How well do first-principles methods describe AuZn3 (Pm-3n)?

Volume. Experiment gives 15.43 Å³/atom (diffraction). Calculations give 15.12 Å³/atom with r2SCAN.

Formation energy. In the lab it is -93.8 kJ/mol, or -0.243 eV/atom (formation enthalpy, 298 K). Calculations give -0.18 eV/atom with r2SCAN.

Band gap. In the lab it is 0 eV (primitive cubic, a metal, no gap). Calculations give 0.00 eV with r2SCAN.